When tetragonal Hf-Mn-Ir compound Hf₂MnIr (P4/mmm) is calculated with r2SCAN meta-GGA, the volume-normalised absorption cross-section of a small spherical particle in water over 400–700 nm is 9.2 μm²/μm³ and the volume-normalised absorption cross-section of a small spherical particle in water over 700–1350 nm is 4.6 μm²/μm³.
When orthorhombic Ca₆Co(CN₂)₂N₃ (P2₁2₁2) is calculated with r2SCAN meta-GGA, the rigidity modulus is 30.4 GPa, the modulus of elasticity is 78.5 GPa, the Poisson's ratio is 0.29, the crystal density is 2.98 g/cm³, the K is 59.6 GPa and the universal anisotropy index A^U is 1.3.
We ran r2SCAN meta-GGA on monoclinic Hf₂Zr₄C₃S₃ (C2/c) and found that its 5d-projected electron count per Hf site in the occupied bands is 2.9, its 4d-projected electron count per Zr site in the occupied bands is 2.9, its occupied Zr 4d band center relative to the Fermi level is -3.72 eV, its 2p-projected electron count per C site in the occupied bands is 3.3, its occupied C 2p band center relative to the Fermi level is -3.75 eV and its 3p-projected electron count per S site in the occupied bands is 4.6.
We ran HSE06 hybrid DFT on LiCu2PdCl6 (P1) and found that its calculated band gap is 0.75 eV.
We ran r2SCAN+rVV10 on cubic Fr₂PdBr₆ (francium palladium bromide) (Fm-3m) and found that its avg. Bader vol. (Fr) is 39.7 Å³, its avg. Bader vol. (Pd) is 14.2 Å³ and its avg. Bader vol. (Br) is 35.3 Å³.
When monoclinic Rb₄SnSiS₆ (Cm) is calculated with r2SCAN+rVV10, the 3p-projected electron count per S site in the occupied bands is 4.9 and the barycentre of the filled part of the S 3p band referenced to the valence band edge E_v is -1.44 eV.
We ran r2SCAN meta-GGA on orthorhombic calcium pyrotantalate (Cmcm) and found that its V/N is 13.4 A^3/atom. When Ca2Ta2O7 (Fd-3m) is measured, the volume is 12.67 Å³/atom (diffraction).
We ran r2SCAN meta-GGA on Sc3IrC4 (Immm) and found that its compression modulus is 201 GPa.